Calculated properties

At the HSE12s level, a (010) slab of Cs2Cu2SSe in Amm2 (10.7 Å slab) shows a theoretical minimum vertical band gap of 2.065 eV.

Experiment gives MgZn2O3 (alloy, P63mc) a band gap of 3.99 eV (film, optical transmission). According to HISS, a (11-20) slab of MgZn2O3 (magnesium zinc oxide) in P-3m1 (4.5 Å slab) has a theoretical minimum vertical band gap of 2.082 eV.